Calculated properties

| Compound | Space group | System | Theory | Remark | Result | observed |
|---|---|---|---|---|---|---|
| Mg2TiRh3 intermetallic | Cmmm, No. 65 | - | DFT-r2SCAN | - | net magnetic moment 0.00 μB per atom | - |
| Ag2SiO3 | P212121 | - | DFT-r2SCAN | - | density-of-states mass of the electrons 0.51 mₑ; density-of-states mass of the holes 3.73 mₑ; electrons' least distance to the next band, among the states near their edge 1.45 eV; electron mass in the lightest direction 0.43 mₑ; electron mass in the heaviest direction 0.62 mₑ; distance from the electrons' edge to the other spin's 0.00 eV | - |
| Mn5Ga3 intermetallic | P4/mmm, No. 123 | - | DFT-r2SCAN | - | volume 14.0 Å³ per atom | - |
| Sc2Co2Al intermetallic | Immm, No. 71 | - | DFT-r2SCAN | - | mean energy of a set of vacancies 1.92 eV | - |
| DySbTe2Se | R3m, No. 160 | - | r2SCAN+rVV10 | - | volume 31.4 Å³ per atom | - |
| lutetium zirconium oxide (Lu4Zr3O12) | P-1, No. 2 | - | DFT-r2SCAN | - | volume 12.7 Å³ per atom | - |
| strontium orthogermanate | Pna2_1, No. 33 | interstitial carbon atom | DFT-r2SCAN | - | volume that one added C atom takes up 17.6 Å³; change of the cell's net moment with one C atom added 0.00 μB | - |
| HgAg2GeTeSe3 | Cm, No. 8 | interstitial hydrogen atom | the study of a defect (r2SCAN+rVV10, against HSE06's band edges) | - | defect's formation energy in mid-gap, under the growth that favours it 1.10 eV | - |
| Mn7Ru3 intermetallic | P2_1, No. 4 | - | DFT-r2SCAN | - | volume 14.4 Å³ per atom | - |
| Cu5Sn2S7 | C2 | (22-3) surface | DFT-r2SCAN | - | adsorption energy of whole H2O in r2SCAN -1.14 eV | - |
| tetragonal indium sulphide | - | magnesium at the indium position | the study of a defect (r2SCAN, against HSE06's band edges, with one trapped carrier's self-interaction removed) | - | defect's formation energy in mid-gap, under the growth that favours it 0.88 eV; defect's formation energy in mid-gap on its cheapest site, under the growth that favours it 0.62 eV | - |
| yttrium scandium zirconium nitride (YScZr8N10) | P4/m, No. 83 | - | DFT-r2SCAN | - | bulk modulus 248 GPa | - |
| cesium potassium zinc oxide (Cs2K4Zn2O5) | C2/m, No. 12 | - | DFT-r2SCAN | - | density 3.85 g/cm³; energy above competing phases -13 meV/atom; cohesive energy 3.10 eV/atom | - |
| strontium ruthenium oxide (Sr6Ru3O14) | P3, No. 143 | - | DFT-r2SCAN | - | shear modulus 24 GPa; Young's modulus 62 GPa | - |
| Hg3CdSe4 | Pmn21 | (210) surface | r2SCAN+rVV10 | - | surface energy 0.30 J/m² | - |
| double perovskite DyBa2SbO6 | - | - | DFT-r2SCAN | - | volume 15.0 Å³ per atom | volume 14.98 Å³/atom (diffraction) |
| HfZr2Fe9 intermetallic | P3m1, No. 156 | - | DFT-r2SCAN | - | formation energy -0.15 eV per atom | - |
| Ho2Mn2Co15 intermetallic | R-3m, No. 166 | - | DFT-r2SCAN | - | density 9.07 g/cm³; energy above competing phases 4 meV/atom; states at Fermi level 0.59 per eV per atom | - |
| CeCo2GeC | Cmcm | - | DFT-r2SCAN | - | formation energy -0.37 eV per atom | - |
| ilmenite-type VCuO3 | R-3, No. 148 | - | DFT-r2SCAN | - | shear modulus 38 GPa; Young's modulus 106 GPa | - |
| jeppeite (K2Ti6O13) | C2/m | - | DFT-r2SCAN | - | formation energy -3.20 eV per atom | - |
| ScAu2In intermetallic | Fm-3m, No. 225 | - | r2SCAN+rVV10 | - | shear modulus 27 GPa; Young's modulus 76 GPa | - |
| β-magnesium silver antimonide | - | (110) surface | DFT-r2SCAN | - | surface energy 0.53 J/m² | - |
| sodium palladium fluoride (Na2PdF5) | P2_1/c, No. 14 | (001) surface | HSE06, as a correction to r2SCAN+rVV10 | about 1.2 eV more on a face of like energy | ionisation energy by HSE06 6.87 eV; electron affinity by HSE06 at the most stable face 3.85 eV | - |